DFT results

formula; symmetry; expt.; theory; remark; volume per atom [Å³ per atom]
β-HgS; -; volume = 25.05 Å³/atom (diffraction); HSE; -; 26.0
PdPbF6; R-3, #148; -; GGA-PBEsol; doubtful: two programs disagree under PBEsol; 16.2
InAl2P2As; P3m1; -; PET-MAD-S 1.6 (machine-learned potential); -; 23.0
Zr2Ta2AgAu; P4mm; -; HSE; -; 19.2